{"formula": "ZrTi3Si3Ge", "sg": "Pm", "xc": "DFT-PBEsol", "calculated energy band gap [eV]": 0.00}
{"formula": "tin dioxide", "sg": "C2/c", "xc": "DFT-r2SCAN", "calculated energy band gap [eV]": 1.51, "measured": "SnO2 (rutile, P42/mnm): band gap = 3.8 eV (powder, UV-vis-NIR diffuse reflectance)"}
{"formula": "MgZnO2", "sg": "P3m1", "case": "-3.6% biaxial strain in the (0001) plane", "xc": "HSE06@PBE", "calculated energy band gap [eV]": 3.10, "measured": "Mg0.5Zn0.5O (alloy): band gap = 4.5 eV (film)"}
{"formula": "In2SeS", "case": "two-dimensional structure", "xc": "DFT-PBEsol", "calculated energy band gap [eV]": 1.79}
{"formula": "ZrSnSr2O6", "sg": "P4/mmm", "xc": "PW91", "calculated energy band gap [eV]": 1.93}
{"formula": "GaRbO2", "sg": "Fd-3m", "case": "(001) plane strained biaxially by +2%", "xc": "DFT-r2SCAN", "calculated energy band gap [eV]": 3.20}
{"formula": "ε-FeSi", "sg": "P213", "xc": "DFT-PBE", "remark": "doubtful: the gap is so narrow that the bands may be crossed or inverted", "calculated energy band gap [eV]": 0.13, "measured": "band gap = 0.06 eV (cubic, approximate, below 100 K; gap closes at higher temperature)"}
{"formula": "rock-salt barium sulfide", "case": "+1.5% (001) biaxial strain, out-of-plane dimension fixed", "xc": "GW (G0W0@LDA)", "calculated energy band gap [eV]": 3.59, "measured": "unstrained BaS (rock salt, Fm-3m): band gap = 3.8 eV"}
{"formula": "SnHfGe2O8", "sg": "Cmm2", "xc": "mBJ", "calculated energy band gap [eV]": 3.57}
{"formula": "Na2Si2Se5", "sg": "Cmcm", "case": "(100) plane strained biaxially by -2.25%", "xc": "DFT-PBE", "calculated energy band gap [eV]": 2.33}
{"formula": "InGaSSe", "sg": "P-6m2", "xc": "HSE06@PBE", "calculated energy band gap [eV]": 1.29}
{"formula": "niobium disulfide", "case": "two-dimensional structure", "xc": "BLYP", "calculated energy band gap [eV]": 0.00}